Calculated properties

r2SCAN+rVV10 gives TlIn7Te4Se16 (I-4, tetragonal) a net spin moment of 0.00 Bohr magnetons per atom.
r2SCAN predicts that LaHfF7 (P21, monoclinic) has a depth of the hole polaron level of 4.71 eV and an EST(h⁺) of 2.121 eV.
evGW0 from r2SCAN predicts that wurtzite BP has an Eg^dir (evGW₀) of 3.89 eV. Experimentally, BP (F-43m) has a smallest direct gap of 4.25 eV (film, photo- and electroreflectance).
HSE06+D3 predicts that Ag2GeS3 (Cmc21, orthorhombic) has an E_form of -0.28 eV/atom. Experimentally, it has a formation enthalpy of -198 kJ/mol, or -0.342 eV/atom (298 K, EMF).
HSE06 gives alpha′-HfMo2O8 a net spin moment of 0.00 Bohr magnetons per atom.
r2SCAN+rVV10 predicts that CaPbAl4O8 (Imm2, orthorhombic) has a V/N of 12.7 A^3/atom.
r2SCAN predicts that LaPt3Al2 (P6/mmm) has a K0 of 159 GPa.
r2SCAN+rVV10 predicts that Nb4CuSi (P4/mcc, tetragonal) has a net spin moment of 0.00 Bohr magnetons per atom.